Formula; Space group; Case; lab value; Method; Volume [Å³/atom]
rhombohedral In4AlN4Sb; R3m; -; -; PET-MAD-S 1.6 (machine-learned potential); 17.6
BS; Fmm2; -; -; PET-MAD-S 1.6+D3(BJ) (machine-learned potential); 13.7
rhombohedral tetraarsenic triselenide (As4Se3); R-3m; P = 1.5 GPa; -; HSE06+D3(BJ); 20.5
orthorhombic lead(II) titanate (PbTiO3); Imma; -; PbTiO3 (P4mm): volume 12.68 Å³/atom (298 K, diffraction); DFT-HSE06; 12.1